First-principles data

LiAgCl2 (P63mc, #186); r2SCAN meta-GGA; V/N: 19.2 Å³/atom
BaGa2Ge2O8 (P21/c, #14); r2SCAN+rVV10; V/N: 15.5 Å³/atom [expt.: volume 15.61 Å³/atom (diffraction)]
BeCO3 (P4122); PBE0; V/N: 10.2 Å³/atom
Na2Bi2Al2O7 (P-3, #147); r2SCAN meta-GGA; V/N: 15.2 Å³/atom
CsRbAgF6 (I-4m2); r2SCANh; V/N: 19.2 Å³/atom
GaHCl2 (C2/c, #15); r2SCAN+D4; V/N: 22.3 Å³/atom [expt.: volume 22.85 Å³/atom (143 K, diffraction)]
Cs3TaS4 (I-43m); DFT (PBE); V/N: 39.0 Å³/atom [expt.: Cs3TaS4 (Pnma): volume 35.46 Å³/atom (153 K, diffraction)]
TaBe2C2 (P-3m1, #164), spin polarization neglected; r2SCAN meta-GGA; V/N: 8.6 Å³/atom
TlCuO2 (Cmcm, #63); r2SCAN+rVV10; V/N: 16.1 Å³/atom
Li2Ta3Os2Al (I-42d, #122), spin polarization neglected; DFT (PBE); V/N: 15.4 Å³/atom
Ca3Al (Fm-3m, #225); DFT (PBE); V/N: 31.2 Å³/atom
Lu2IrAl3 (P63/mmc, #194); r2SCAN meta-GGA; V/N: 18.1 Å³/atom
PtPb2I (R-3m, #166); r2SCAN meta-GGA; V/N: 29.9 Å³/atom
Rb2Ti6O13 (C2/m, #12); HSE06 hybrid DFT; V/N: 12.9 Å³/atom
Li2MnTiO4 (I-4m2, #119); r2SCAN+U; V/N: 9.6 Å³/atom
Li3C (Fm-3m, #225), spin polarization neglected; DFT (PBE); V/N: 9.2 Å³/atom
Na3Sr(SO4)2F (Fmm2, #42); DFT (PBEsol); V/N: 13.9 Å³/atom
AlOBr (Pca21, #29); DFT (PBE); V/N: 22.8 Å³/atom
Sr2BeN2 (R-3m, #166); r2SCAN meta-GGA; V/N: 20.3 Å³/atom
ThReOsP2 (I-4m2, #119); r2SCAN meta-GGA; V/N: 17.1 Å³/atom
RbPrSe2 (R-3m, #166); DFT (PBE); V/N: 33.9 Å³/atom [expt.: volume 32.34 Å³/atom (153 K, diffraction)]
NaO3 (Imm2, #44); r2SCAN+rVV10; V/N: 12.7 Å³/atom [expt.: volume 13.33 Å³/atom (diffraction)]
LaMnAsSe (P4/nmm, #129); r2SCAN meta-GGA; V/N: 27.8 Å³/atom
PdSnF8 (I4/mmm, #139); r2SCAN+rVV10; V/N: 20.5 Å³/atom